DFT results

Task: estimate the HSE06 result for cubic perovskite SrNbO3 in Pm-3m.
Answer: V/N 13.0 Å³/atom
When SrNbO3 (Pnma) is measured, the volume is 13.07 Å³/atom (diffraction).

Q: What does HSE06 give for GaInB₂P₄ in No. 38?
A: The V/N is 16.7 Å³/atom.

Q: What does LDA give for Zr₂ScAl in No. 25?
A: The V/N is 20.0 Å³/atom.

Task: estimate the r²SCAN+SOC result for ZnWNbTa in No. 139.
Answer: V/N 16.4 Å³/atom

Task: estimate the MS-B86bl result for lutetium monoxide (LuO) in No. 194.
Answer: V/N 13.3 Å³/atom

Q: What does PBEsol give for SrAgBi in P63mc?
A: The V/N is 28.2 Å³/atom.
As measured, SrAgBi (P63/mmc) has a volume of 29.10 Å³/atom (diffraction).

Task: estimate the HSE06 result for AuPd₄ in No. 71 ((010) in-plane biaxial strain of +1.5%).
Answer: V/N 15.6 Å³/atom

Q: What does SCAN give for platinum (Pt) in No. 139?
A: The V/N is 14.9 Å³/atom.
As measured, Pt (Fm-3m) has a volume of 15.08 Å³/atom (diffraction).

Q: What does PBEsol give for Pd₃Hf in No. 221?
A: The V/N is 15.5 Å³/atom.
When Pd3Hf (P63/mmc) is measured, the volume is 15.57 Å³/atom (diffraction).

Q: What does optB88-vdW give for InScY₂N₄ in No. 65 ([010] axis strained uniaxially by -3%)?
A: The V/N is 13.5 Å³/atom.

Q: What does LDA give for ZrSe2 in R3m?
A: The V/N is 23.5 Å³/atom.

Task: estimate the HSE06 result for GaPO₂S₂ in No. 1.
Answer: V/N 19.6 Å³/atom

Task: estimate the PET-OMat-S (machine-learned potential) result for Rh2In3 in P-3m1 (at 8 GPa).
Answer: V/N 18.5 Å³/atom

Q: What does HSE06 give for Cd₂PbSTe₂ in No. 156?
A: The V/N is 34.7 Å³/atom.

Q: What does PBEsol give for Ir₃Mg₂Sb in No. 164?
A: The V/N is 15.3 Å³/atom.

Q: What does r2SCAN give for Cd₃AgLa₂ in No. 187 (at p = 1.5 GPa)?
A: The V/N is 25.2 Å³/atom.